Task: estimate the DFT (LDA) result for Ir2BaSb2 [I4/mmm].
Answer: density of states within about 0.2 eV of the Fermi level 0.519 states/eV per atom

Q: What does DFT (r2SCAN) give for C40 VSi2 [P6222] (+2.25% shear strain between [11-20] and [1-100]) (remark: without LO-TO splitting)?
A: The highest zone-center phonon frequency is 430 cm-1.

Task: estimate the SCAN result for RhRuP [F-43m].
Answer: volume 13.9 Å³/atom

Task: estimate the DFT-PBEsol result for ordered Hf0.75Zr0.25C [P4/mmm].
Answer: resistivity from phonons at 300 K (in the basal plane) 15.42 μΩ cm, resistivity from phonons at 300 K (along c) 14.93 μΩ cm, electron-phonon coupling constant λ 0.178 and electrons' mean free path at 300 K 22.22 nm

Q: What does DFT (LDA) give for ReB2-type ruthenium diboride (-1% uniaxial strain along [0001])?
A: The volume is 8.6 Å³/atom.
In experiments on unstrained RuB2 (Pmmn), the volume is 8.97 Å³/atom (diffraction).

Task: estimate the DFT-PBEsol result for PdLaSi [I41md] (+2.25% uniaxial strain along [110], other dimensions held).
Answer: computed band gap 0.00 eV

Task: estimate the r²SCAN0 result for chalcopyrite CuInSe2 [I-42d] (+0.8% uniaxial strain along [110]).
Answer: computed band gap 1.61 eV
Experiment gives unstrained CuInSe2 (I-42d) a band gap of 1.03 eV.

Q: What does WC give for Zr3MgP [Pm-3m]?
A: The volume is 23.2 Å³/atom.

Q: What does TASK give for Mg2RaS2O [Immm]?
A: The computed smallest direct gap is 4.104 eV.

Q: What does DFT (LDA) give for MoCaS4 [I41/a]?
A: The lowest optical phonon at the zone centre (negative if imaginary) is 22.34 cm⁻¹.

Task: estimate the DFT (r2SCAN) result for ZrLu2Mg2 [I4/mmm].
Answer: lowest optical phonon at the zone centre (negative if imaginary) 70.55 cm⁻¹

Q: What does hybrid DFT (HSE06) give for Sc2N [P63mc] (+2.4% biaxial strain in the (11-20) plane)?
A: The lowest optical phonon at the zone centre (negative if imaginary) is 55.30 cm⁻¹.

Task: estimate the DFT (r2SCAN) result for InSc2Y2N5 [Immm].
Answer: mean electron effective mass 0.35 m_e

Task: estimate the vdW-DF3-opt2 result for Mg2AuHf [F-43m].
Answer: lowest optical phonon at the zone centre (negative if imaginary) 86.84 cm⁻¹

Task: estimate the DFT (LDA) result for molybdenum triselenide [Pnma] (remark: doubtful: it relaxed to a cell whose proportions differ from the given one's by over 8%).
Answer: density of states within about 0.4 eV of the Fermi level 0.274 states/eV per atom

Task: estimate the optB86b-vdW result for GaCo2Sc3 [P4/mmm] (-2.4% uniaxial strain along [001]).
Answer: computed band gap 0.00 eV

Q: What does DFT-PBEsol give for Ni3CuPr2B4 [C222]?
A: The net magnetic moment is 0.48 μB/atom.

Task: estimate the DFT (r2SCAN) result for IrSrCsH6 [F-43m] (on the lattice of CsBaIrH6).
Answer: computed band gap 3.23 eV

Q: What does PET-MAD-S 1.6 (machine-learned potential) give for Cd2Rb2H4ClF [I4/mmm]?
A: The lowest optical phonon at the zone centre (negative if imaginary) is -899.0 cm⁻¹.

Q: What does vdW-DF-cx give for LiAsN2 [I-42d]?
A: The volume is 11.3 Å³/atom.

Q: What does PBEsol+SOC give for BiRbFr2F6 [Fm-3m] (remark: doubtful: it includes the strain energy of another functional's geometry)?
A: The formation energy is -2.59 eV/atom.

Q: What does MS1 give for ordered Ti0.5Hf0.5Ir [P4/mmm]?
A: The volume is 15.7 Å³/atom.

Task: estimate the r²SCAN+rVV10 result for Co2SbAsS2 [P21] (+3% uniaxial strain along [001]).
Answer: energy relative to the unstrained cell 12.07 meV/atom and uniaxial stress, positive in tension 8.158 GPa

Q: What does hybrid DFT (HSE06) give for In4NAs2P [P3m1]?
A: The volume is 24.3 Å³/atom.